* ZrMoWO8 (#8), ε_[010] = +1.5%, uniaxial: LDA (remark: doubtful) directionally averaged hole effective mass (harmonic mean) 1.918 m0
* CoPd5 (#187), +0.8% (0001) biaxial strain: PBEsol (0001) out-of-plane strain -0.687 %
* HfSn2S2Se4 (#8), ε_[010] = +2.4%, uniaxial: PET-OMat-S+D3(BJ) (machine-learned potential) atomic volume 24.7 Å³ per atom
* Rb2TeCl4I2 (#87): PET-OMat-S (machine-learned potential) lowest optical phonon frequency at Γ (imaginary shown as negative) 26.72 cm-1
* Rb2PdH6 (#225), -1% (001) biaxial strain: LDA+SOC atomic volume 15.5 Å³ per atom
* Ti3PbO (#221): r2SCAN elastic modulus C44 75.62 GPa, maximum local spin moment 0.886 μB, ν (Hill average) 0.231, longitudinal sound speed in the polycrystalline material 5.277 km/s, S-wave velocity of the polycrystalline material 3.120 km/s, Debye temperature ΘD from the average sound velocity 413.7 K
* LiCo2SbSe4 (#121): PBEsol DOS near EF (about ±0.2 eV) 0.841 states/eV per atom
* AuMgBi (#156): MACE-MPA-0 (machine-learned potential) bulk modulus K 46 GPa
* IrCo3Ni (#44), ε_biax = +2% in the (010) plane, all other strains zero: HSE06 DOS near EF (about ±0.4 eV) 0.410 states/eV per atom, maximum local spin moment 2.212 μB
* Ti8Fe6IrPt (#139), -1% (110) biaxial strain: PBEsol DOS near EF (about ±0.4 eV) 0.785 states/eV per atom, strain-induced change in total energy 3.299 meV/atom, half-trace of the in-plane stress tensor (compression negative) -3.961 GPa
* Ru3Si (#225): PBEsol atomic volume 13.2 Å³ per atom
* K2PtC6N6 (#162): r2SCAN bulk modulus K 16 GPa
* SrAuGa (#62): SevenNet-l3i5 (machine-learned potential) Hill shear modulus 13.07 GPa, E_Hill 35.87 GPa, ν (Hill average) 0.372, longitudinal sound speed in the polycrystalline material 2.832 km/s, S-wave velocity of the polycrystalline material 1.279 km/s, Debye temperature ΘD from the average sound velocity 147.8 K
* Sn5Pb2Si3 (Imm2): r2SCAN atomic volume 31.2 Å³ per atom
* WPd (#129): HSE06 bulk modulus K 241 GPa
* Ba4Hf3O10 (I4/mmm): MACE-MPA-0 (machine-learned potential) bulk modulus K 135 GPa
* Mn4Fe3Al (#71): PBEsol (remark: doubtful) DOS near EF (about ±0.2 eV) 0.830 states/eV per atom, spin polarization near the Fermi level 41.28 %, maximum local spin moment 2.454 μB
* Ti2Ir2Co2CdGa (#115), at the lattice parameters of Ti2Ir2Co2ZnGa: PET-OMat-S (machine-learned potential) Hill shear modulus 63.86 GPa, E_Hill 176.4 GPa, elastic modulus C11 372.9 GPa, elastic modulus C12 134.6 GPa, elastic modulus C13 232.5 GPa, elastic modulus C33 288.2 GPa
* K4HF3 (#221): MN12-L directionally averaged hole effective mass (harmonic mean) 1.656 m0
* BaSrTl2I6 (R3), +4.5% uniaxial strain along [0001]: mBEEF directionally averaged hole effective mass (harmonic mean) 1.033 m0, median photon energy hν for optical transitions 6.467 eV, strain-induced change in total energy 2.465 meV/atom, uniaxial stress (tension positive) 0.372 GPa
* Ga4AlBN6 (P3m1): GW (G₀W₀@HSE06) calculated electronic band gap 4.15 eV
* YCuS2 (#156): OFR2 calculated smallest direct gap 1.994 eV
* MgZrPd2 (P63/mmc): PET-MAD-S 1.6 (machine-learned potential) Debye temperature ΘD from the average sound velocity 283.1 K
* C5H10F6N2O4S2 (#14): rVV10 atomic volume 10.7 Å³ per atom; vs lab value: volume = 11.18 Å³/atom (133 K, diffraction)
* ZrIrNiSn (R3m), -2.4% uniaxial strain along [11-20]: PBEsol+DMFT maximum long-time d-shell magnetic moment in the paramagnetic phase 0.154 μB, largest instantaneous d-shell magnetic moment 0.971 μB, quasiparticle mass renormalisation 1.276
* PbLaFeSnO6 (#7): HSE06 (remark: not the ground state) Hill shear modulus 73.83 GPa, E_Hill 193.5 GPa, maximum local spin moment 4.173 μB, ν (Hill average) 0.310, longitudinal sound speed in the polycrystalline material 5.804 km/s, S-wave velocity of the polycrystalline material 3.044 km/s
* ordered La3MnIn0.5Ga0.5S7 (#143), ferromagnetic order: HSE06 net magnetization 0.42 μ_B/atom
* ZnPbH6 (#166): r2SCAN crystallographic density Dx 6.257 g/cm^3, mean nearest-neighbor separation 1.794 Å, a-axis lattice constant 4.409 Å, c-axis lattice parameter 13.18 Å, mean distance d_avg of the 6 nearest atoms from the Zn site 1.688 Å
* corundum-type V2O3 (R-3c), +3% uniaxial strain along [11-20]: SevenNet-0 (machine-learned potential) atomic volume 10.8 Å³ per atom; vs lab value: unstrained V2O3 (R-3c): volume = 9.86 Å³/atom (diffraction)
* VO (#216): LDA (remark: not the ground state; doubtful: it includes the strain energy of another functional's geometry) E_form -1.80 eV atom⁻¹; vs lab value: VO (face-centred cubic, Fm-3m): formation enthalpy = -431.8 kJ/mol (298 K)
* In3GaPAs3 (P3m1): MACE-MPA-0+D3(BJ) (machine-learned potential) atomic volume 26.6 Å³ per atom
* TaMoCN (#156), 6% unlike-species pairs, P3m1 ordering: r2SCAN atomic volume 10.7 Å³ per atom